Computed values

Li₂Si₃O₇ [Pbcm, no. 57], uniaxial [100] strain of -0.8% / DD-r²SCANH / computed minimum direct energy gap 9.900 eV
YZrNO₂ [I2₁2₁2₁, no. 24], at 8 GPa / r2SCAN / computed minimum direct energy gap 3.204 eV
In3Ga2P4As [I-4m2], at 1.5 GPa / r2SCAN / computed minimum direct energy gap 1.129 eV
Mg₂GeO₄ [C2/m, no. 12], keeping the Mg₂SnO₄ lattice / HSE06 (remark: doubtful: a control may not isolate what it is meant to, or may not be quite as described) / computed minimum direct energy gap 4.689 eV / hole effective mass (harmonic mean over directions) 2.374 mₑ / median energy of optical excitations 11.82 eV [lab value: Mg2GeO4 (spinel, Fd-3m): optical gap = 5.1 eV (film, spectroscopic ellipsometry)]
BaCaGeS4 [P21/m], -3% uniaxial strain along [100] / HSE06 / computed minimum direct energy gap 3.771 eV
Al₄Se₄TeS [Pmm2, no. 25] / evGW@r²SCAN / computed minimum direct energy gap 4.224 eV
NiPS₃ [C2/m, no. 12], uniaxial [100] strain of +2% / HSEsol / computed minimum direct energy gap 2.823 eV / max. atomic spin moment ms 1.481 μ_B [lab value: unstrained NiPS3 (C2/m): ordered moment = 1.05 μB (for Ni, by neutron diffraction); unstrained NiPS3 (monoclinic layered, C2/m): band gap = 1.8 eV (single crystal, spectroscopic ellipsometry)]
Lu2CCl2 [P-3m1], on the lattice of Sc2CCl2 / PBEsol+U+SOC / computed minimum direct energy gap 0.565 eV